When I substituting for Se in Ba2Zn2O2SeTe in P3m1 (1 in 4) is calculated with HLE16, the maximum site-projected spin moment is 0.070 μ_B.

When a neutral Si vacancy (V(Si)) (site 2 of 2) in Y₈Si₅As in I-4 (pure-element reservoirs, 28-atom supercell) is calculated with HSE (remark: doubtful: it includes the strain energy of another functional's geometry), the formation enthalpy is 2.83 eV.

When a (110) film of ZnRhRuTi (thickness ~9 Å, Ag replacing the outermost Rh atoms) is calculated with GGA-PBEsol, the work function is 4.78 eV.

When a neutral Bi vacancy (V(Bi)) in BiSc₄As₂ in P2₁/m (28 atoms per supercell) is calculated with r²SCAN, the mean radial shift ⟨Δr⟩ of the defect's first neighbours (negative if inward) is -0.038 Å and the maximum atomic displacement in the host lattice is 0.291 Å.

When a Ba substitutional on Sr (Ba(Sr)) (site 1 of 2) in Sr₃SbO₆ in R-3 (1 of 12 replaced) is calculated with HSEsol (remark: doubtful: the average over energy may be far from the value at the Fermi level itself, and can even change the other way), the density of states N(E) averaged over approximately E_F ± 0.4 eV is 0.528 states/eV per atom.

When the (110) surface of MgMnAu2 in P4/mmm (4.5 Å film) is calculated with PBEsol+SOC, the surface energy γ is 1.13 J/m².

When the (100) B₃N₂P surface in I-4m2 (d_slab = 6.9 Å) is calculated with GGA-PBEsol, the work function is 4.57 eV.

We ran r²SCAN on Th3N4 in R-3m and found that its calculated widest band gap in the vicinity of the Fermi level is 1.787 eV and its calculated E_gap (HOMO-LUMO) is 1.787 eV. Experimentally, it has a band gap of 1.7 eV.

When a Mo substitutional on W (Mo(W)) (next to 2 Se and 4 Te) in a sheet of ordered WSe₀.₅Te₁.₅ (1 of 12 replaced) is calculated with GGA-PBEsol (remark: doubtful), the EA is 3.70 eV.

When the (010) Ni₂TiNa₂S₄ surface in C2/m (d_slab = 5.2 Å) is calculated with optB88-vdW, the work function is 4.01 eV.

We ran r²SCAN on an O substitutional on S (O(S)) in chalcopyrite copper aluminum disulfide (1 of 16 replaced) and found that its lattice parameter a is 5.301 Å, its c-axis lattice parameter is 10.36 Å, its mean distance between the dopant and its 4 nearest neighbours is 2.419 Å and its change in cell volume per atom is -0.706 %.

We ran r²SCAN on TiZrHf₆N₂ in Fm-3m and found that its atomic volume is 17.9 Å3/atom.